Computed values

| crystal | symmetry | system | theory | remark | result | experiment |
|---|---|---|---|---|---|---|
| Al₃PAs₂ | I4̄m2, no. 119 | - | DFT (LDA) | - | softest optical mode frequency at q = 0 (negative if unstable) 92.36 cm-1 | - |
| Zn₂SSe | R3m, no. 160 | - | DFT-PBEsol | - | volume per atom 21 Å^3/atom | - |
| Co2Ag2In3Al3 | Pm | -3% biaxial strain in the (001) plane | DFT-PBEsol | - | cell length a 5.119 Å; unit cell dimension b 4.049 Å; lattice constant c 8.198 Å; density 7.418 g/cm3; mean distance to the closest neighbouring atom 2.489 Å; shortest Al–neighbor distance in the first coordination shell 2.355 Å | - |
| Cu₅Mo | Cm, no. 8 | - | DFT (LDA) | - | average distance from the Cu site to its 12 nearest neighbors 2.545 Å | - |
| Ni₃Sb | Pm3̄m, no. 221 | - | DFT (r2SCAN) | - | B0 187 GPa | - |
| GaIn₃ | Fm3̄m, no. 225 | - | MS2 | - | theoretical E_gap 0.0 eV | - |
| PbVO3 | P4mm | - | CHGNet 0.3.0 (machine-learned potential) | doubtful: it relaxed to a cell whose proportions differ from the given one's by over 8% | volume per atom 15 Å^3/atom | volume = 13.45 Å³/atom (90 K, diffraction) |
| Mg2GeSiO6 | R3 | - | DFT-PBE | doubtful: it includes the strain energy of another functional's geometry | E_form -2.3 eV/atom | - |